{"compound": "vanadium dioxyfluoride (VO2F)", "space_group": "Cc", "method": "r2SCAN", "bulk modulus [GPa]": 33}
{"compound": "Sc2RhIn", "space_group": "P4/mmm", "method": "r2SCAN", "bulk modulus [GPa]": 94}
{"compound": "Sc2Mo2C3", "space_group": "C2/m", "method": "r2SCAN", "bulk modulus [GPa]": 168}
{"compound": "MgTaVCoIr2Sb3", "space_group": "Cc", "method": "r2SCAN", "bulk modulus [GPa]": 158}
{"compound": "SrAl2GeO6", "space_group": "P21/c", "method": "r2SCAN", "bulk modulus [GPa]": 141}
{"compound": "scandium iodide (ScI3)", "space_group": "R-3c", "method": "r2SCAN", "bulk modulus [GPa]": 21}
{"compound": "Tl2BaSnTe4", "space_group": "I-42d", "method": "r2SCAN+rVV10", "bulk modulus [GPa]": 27}
{"compound": "TlRh5S8", "space_group": "C2/m", "method": "r2SCAN", "bulk modulus [GPa]": 78}
{"compound": "LaAsS", "space_group": "Pnma", "method": "r2SCAN+D4", "bulk modulus [GPa]": 78}
{"compound": "CrVO2(OH)2", "space_group": "C2/m", "method": "r2SCAN+rVV10", "bulk modulus [GPa]": 128}
{"compound": "KBa6Ag3Te14", "space_group": "P63/mcm", "method": "r2SCAN+rVV10", "bulk modulus [GPa]": 36}
{"compound": "Ca3Cr2Si3O12", "space_group": "Ia-3d", "method": "r2SCAN", "bulk modulus [GPa]": 162, "experimental value": "bulk modulus 164.2 GPa (polycrystal, 300 K, X-ray compression)"}
{"compound": "PtGeTe", "space_group": "Pca21", "method": "PBEsol", "bulk modulus [GPa]": 125}
{"compound": "hollandite KIr4O8", "space_group": "I4/m", "method": "PBEsol", "bulk modulus [GPa]": 123}
{"compound": "Zr2AsSe", "space_group": "P4/mmm", "method": "r2SCAN", "bulk modulus [GPa]": 121}
{"compound": "Cs3MnO3", "space_group": "P-1", "method": "r2SCAN+U", "bulk modulus [GPa]": 30}